Computed values

rhombohedral GaP (gallium phosphide) (space group R-3m, No. 166), biaxial ε∥ = -1%, (11-20) plane
functional: DFT (r2SCAN)
volume: 20.1 Å³ per atom
observed: unstrained GaP (F-43m): volume = 20.24 Å³/atom (diffraction)

rhombohedral RuAl (ruthenium aluminide) (space group R-3m, No. 166)
functional: DFT (LDA)
volume: 13.5 Å³ per atom
observed: RuAl (Pm-3m): volume = 13.39 Å³/atom (diffraction)

GaS (gallium(II) sulfide), atomically thin sheet
functional: DFT (r2SCAN)
ionization energy: 6.51 eV

SnZrO3 (space group R3m), +1% biaxial strain in the (0001) plane, other dimensions held
functional: PET-MAD-S 1.6+D3(BJ) (machine-learned potential)
energy relative to the unstrained cell: 3.178 meV/atom
mean in-plane stress, positive in tension: 3.435 GPa

monoclinic LaTaO4 (space group P21/c), +1.5% uniaxial strain along [100]
functional: PET-OMat-S (machine-learned potential)
energy relative to the unstrained cell: 1.252 meV/atom
uniaxial stress, positive in tension: 1.770 GPa

alpha-lead fluoride (space group Pnma, No. 62), biaxial ε∥ = +1%, (010) plane
functional: DFT-PBEsol
remark: doubtful
electron effective mass: 0.87 electron masses

orthorhombic BaSrZr2O6 (space group Amm2, No. 38)
functional: DFT (r2SCAN)
remark: doubtful
hole mass (harmonic mean over directions): 1.303 m_e

SrBi2Ta2O9 (space group I4/mmm), -2% biaxial strain in the (001) plane
functional: DFT (r2SCAN)
strain normal to the (001) plane: 2.139 %

Rh (rhodium)
functional: CHGNet 0.3.0 (machine-learned potential)
bulk modulus: 227 GPa
observed: bulk modulus = 264 GPa (fcc, ultrasound)

GeSe (space group Pnma), on the lattice of GeS
functional: hybrid DFT (HSE06)
remark: doubtful: the step to a band edge, which was taken from another method's bands, may not hold here
theoretical band gap: 0.47 eV
observed: unstrained GeSe (Pnma): band gap = 1.0 eV (single crystal, optical absorption)

hexagonal TiTaN2 (space group P-6m2, No. 187), at p = 2 GPa
functional: PET-OMAD-S (machine-learned potential)
volume: 9.8 Å³ per atom

W3MoS7Te, sheet, -2.4% biaxial strain in its plane
functional: PW91
remark: doubtful
electron effective mass: 0.75 electron masses

inverse Heusler Mn2CoSi (space group F-43m, No. 216)
functional: RPBE
remark: doubtful
volume: 11.4 Å³ per atom

orthorhombic BN (boron nitride) (space group Fmm2, No. 42), -1% [010] uniaxial strain
functional: rev-vdW-DF2
volume: 8.9 Å³ per atom
observed: unstrained BN (F-43m): volume = 5.91 Å³/atom (diffraction)

cubic ZrC (zirconium carbide) (space group F-43m, No. 216), at the lattice parameters of SnC
functional: r²SCAN+rVV10
theoretical band gap: 0.69 eV

rock-salt indium nitride (space group Fm-3m, No. 225)
functional: DFT-PBEsol
shear modulus (Hill average): 104.7 GPa
Young's modulus (Hill average): 263.0 GPa
energy relative to the wurtzite structure: 167.4 meV/atom
Poisson's ratio (Hill average): 0.256
longitudinal speed of sound in a polycrystal: 6.105 km/s
transverse speed of sound in a polycrystal: 3.497 km/s